Formula, Space group, System, expt., Theory, Remark, Result
2H-tungsten telluride, -, -, -, optB88-vdW, -, calculated smallest direct gap 1.013 eV
pyrite platinum diphosphide, -, -, -, DFT-PBEsol, -, lowest optical phonon at the zone centre (negative if imaginary) 126.3 cm⁻¹
cubic perovskite PbSnO3, Pm-3m, -, PbSnO3 (phase not stated): density = 8.1 g/cm³, DFT-r2SCAN, -, lattice constant a 4.076 Å; density 9.171 g/cm³; mean distance to the nearest neighbour 2.207 Å; shortest distance from Sn to its first shell of neighbours 2.038 Å; longest distance from Sn to its first shell of neighbours 2.038 Å
Mg1 Pb2 Se2 Te1, "Imm2, #44", -, -, MACE-MPA-0 (machine-learned potential), -, energy of formation -0.66 eV per atom
Hf1 O4 W1, "Cmmm, #65", -, -, PET-OMAD-S (machine-learned potential), -, volume 11.8 Å³ per atom
Bi1 C1 K2 O7 P1, "P21/m, #11", "ε_[100] = +1.5%, uniaxial", -, DFT-PBEsol, -, mean electron mass 1.10 electron masses
Hg1 Te2 Zn1, "P3m1, #156", -, -, DFT (LDA), -, volume 30.5 Å³ per atom
Ag1 Al6 Hf4 Zn1, "C2/m, #12", shear strain of +4.5% between the [010] and [100] directions, -, DFT-PBEsol, -, mean distance to the nearest neighbour 2.723 Å; shortest distance from Hf to its first shell of neighbours 3.004 Å; longest distance from Hf to its first shell of neighbours 3.294 Å
Cs3AgO, P63/mmc, -3% biaxial strain in the (10-10) plane, -, DFT-PBEsol, doubtful, hole mass (harmonic mean over directions) 1.196 m_e
Sn2GeSi7, R3m, +1.5% biaxial strain in the (0001) plane, -, DFT-PBEsol, -, "density of states within about 0.2 eV of the Fermi level 0.077 states/eV per atom; energy relative to the unstrained cell 4.817 meV/atom; mean in-plane stress, positive in tension 2.292 GPa"
Al1 In1 O3, "R3m, #160", "+1.6% [0001] uniaxial strain, lateral dimensions fixed", -, HSE06@PBE, -, calculated band gap 3.53 eV
SiO2, P6222, +2% uniaxial strain along [0001], unstrained SiO2 (phase not stated): band gap = 8.95 eV, DFT-PBE, -, calculated band gap 5.89 eV
Co2 La1 Si1, "R-3m, #166", -, -, DFT-PBE, -, energy of formation -0.38 eV per atom
Ni2 Pd1 Pt1, "C2/m, #12", "(001) plane strained biaxially by -3%, remaining dimensions unchanged", -, WC, -, net moment 0.49 μB per atom
NaLiTa2O6, R32, -, -, DFT-PBE, -, bulk modulus 139 GPa
Sn7Ge3Pb2, P3m1, -, -, DFT-PBE, -, calculated band gap 0.00 eV
Bi3 Ge1 Sb1 Se7, "P3m1, #156", -, -, optB88-vdW, doubtful: the gap is so narrow that the bands may be inverted, hole mass (harmonic mean over directions) 0.155 m_e
As1 Cd2 I1, "R3m, #160", -, -, DFT-r2SCAN, doubtful: it includes the strain energy of another functional's geometry, energy of formation -0.40 eV per atom
Ag1 O1 S1 Y1, "Pmm2, #25", -, -, DFT-PBEsol, -, hole mass (harmonic mean over directions) 1.034 m_e; shear modulus (Hill average) 37.31 GPa; Young's modulus (Hill average) 96.40 GPa; Poisson's ratio (Hill average) 0.292; longitudinal speed of sound in a polycrystal 4.723 km/s
Hf1 O6 Ti2, "C222, #21", at 2 gigapascals, -, DFT-PBEsol, -, calculated smallest direct gap 3.745 eV
zincblende zinc(II) sulfide, "F-43m, #216", "ε_[111] = +1%, uniaxial", "unstrained ZnS (cubic, F-43m): a = 5.409 Å; unstrained ZnS (sphalerite, F-43m): density = 4 g/cm³ (specific gravity)", DFT-PBEsol, -, lattice constant a 5.368 Å; density 4.184 g/cm³; mean distance to the nearest neighbour 2.323 Å; shortest distance from Zn to its first shell of neighbours 2.323 Å; longest distance from Zn to its first shell of neighbours 2.330 Å; mean transverse strain -0.239 %
Sc3InN4, Pm-3m, -, -, DFT-PBEsol, -, volume 11.6 Å³ per atom
Al2SeS, R3m, -, -, DFT (LDA), without LO-TO splitting, top optical phonon 475 cm⁻¹
Al1 Ga2 In1 O6, "Cm, #8", -, -, HSE06@PBE, -, calculated smallest direct gap 3.843 eV
Sc5GaN6, P-6m2, -, -, AM05, -, mean electron mass 0.51 electron masses
Al2 Ga1 N3, "Cm, #8", "(001) plane strained biaxially by +1%, remaining dimensions unchanged", -, DFT-PBE, -, "hole mass (harmonic mean over directions) 0.612 m_e; energy relative to the unstrained cell 2.883 meV/atom; mean in-plane stress, positive in tension 4.281 GPa"
In2 Nb1 Ni9, "P4/mmm, #123", -, -, PET-OMat-S (machine-learned potential), -, lowest optical phonon at the zone centre (negative if imaginary) 85.78 cm⁻¹
Mo1 S2 Se2 W1, "P-6m2, #187", "ε_[1-100] = +2%, uniaxial", "Mo1 S2 Se2 W1 (alloy, P63/mmc): optical gap = 1.74 eV (nanostructure, UV-Vis absorbance)", DFT (LDA), -, calculated smallest direct gap 1.163 eV
C2 Si1 W1, "P63mc, #186", -, -, DFT-PBEsol, -, density of states within about 0.2 eV of the Fermi level 0.462 states/eV per atom
Mg2 O6 Si1 Ti1, "R3, #146", -, -, rigid-ion Morse (force field), -, shear modulus (Hill average) 79.05 GPa; Young's modulus (Hill average) 206.4 GPa; elastic constant C11 347.4 GPa; elastic constant C12 148.1 GPa; elastic constant C13 80.38 GPa; elastic constant C33 299.0 GPa
η-Hf3N2, -, "ε_[0001] = -2%, uniaxial", -, DFT-PBEsol, -, calculated band gap 0.00 eV
S1 Se3 Sn1 Zr1, -, two-dimensional structure, -, DFT-PBE, doubtful, work function 5.86 eV